{"formula": "GaLu2S6Sc", "sg": "P-6m2", "xc": "MACE-MPA-0 (machine-learned potential)", "remark": "without LO-TO splitting", "ω_max(Γ) [cm-1]": 366}
{"formula": "GaN", "xc": "PBE", "remark": "without LO-TO splitting", "ω_max(Γ) [cm-1]": 654, "expt.": "highest zone-centre phonon = 692 cm⁻¹ (300 K, inelastic x-ray scattering)"}
{"formula": "MoSi2-type Al2Os", "case": "biaxially strained by +1.6% in the (001) plane, cell otherwise fixed", "xc": "PBE", "remark": "without LO-TO splitting", "ω_max(Γ) [cm-1]": 442}
{"formula": "SeZn", "xc": "PBEsol", "remark": "without LO-TO splitting", "ω_max(Γ) [cm-1]": 209, "expt.": "highest zone-centre phonon = 205 cm⁻¹ (zinc blende, powder, 300 K, Raman scattering)"}
{"formula": "glaserite-type Cr2K3NaO8", "case": "under an applied pressure of 3 GPa", "xc": "PBE", "remark": "without LO-TO splitting", "ω_max(Γ) [cm-1]": 977, "expt.": "Cr2K3NaO8 (P-3m1) at ambient pressure: highest zone-centre phonon = 943.5 cm⁻¹ (powder, 297 K, infrared absorption)"}
{"formula": "Co2Cu3Ni3", "sg": "P4mm", "xc": "SevenNet-0 (machine-learned potential)", "remark": "without LO-TO splitting", "ω_max(Γ) [cm-1]": 254}
{"formula": "AsGa3NP", "sg": "P3m1", "xc": "PET-MAD-S 1.6 (machine-learned potential)", "remark": "without LO-TO splitting", "ω_max(Γ) [cm-1]": 587}
{"formula": "As4Si3", "sg": "P31c", "xc": "r2SCAN", "remark": "without LO-TO splitting", "ω_max(Γ) [cm-1]": 433}
{"formula": "O6Pb2TiZr", "sg": "Pmm2", "xc": "SevenNet-0 (machine-learned potential)", "remark": "without LO-TO splitting", "ω_max(Γ) [cm-1]": 744}
{"formula": "CdHg3S2Te2", "sg": "Cmm2", "xc": "SevenNet-0 (machine-learned potential)", "remark": "without LO-TO splitting", "ω_max(Γ) [cm-1]": 222}
{"formula": "S4SnTi", "sg": "P-3m1", "xc": "SevenNet-0+D3(BJ) (machine-learned potential)", "remark": "without LO-TO splitting", "ω_max(Γ) [cm-1]": 337}
{"formula": "gamma-GaSe", "sg": "R3m", "case": "+1.5% biaxial strain in the (0001) plane", "xc": "MACE-MPA-0+D3(BJ) (machine-learned potential)", "remark": "without LO-TO splitting", "ω_max(Γ) [cm-1]": 286, "expt.": "unstrained GaSe (γ, R3m): highest zone-centre phonon = 307.4 cm⁻¹ (single crystal, 298 K, A1 mode, Raman scattering)"}
{"formula": "CdHg4S5", "sg": "R3m", "xc": "Stillinger-Weber (force field)", "remark": "without LO-TO splitting", "ω_max(Γ) [cm-1]": 367}
{"formula": "fluorite-type CoSi2", "xc": "LDA", "remark": "without LO-TO splitting", "ω_max(Γ) [cm-1]": 348}
{"formula": "B2Te5", "sg": "I4/m", "xc": "r²SCAN+D4", "remark": "without LO-TO splitting", "ω_max(Γ) [cm-1]": 637}
{"formula": "Ga2GeO7Si", "sg": "Cm", "xc": "SevenNet-0 (machine-learned potential)", "remark": "without LO-TO splitting", "ω_max(Γ) [cm-1]": 1008}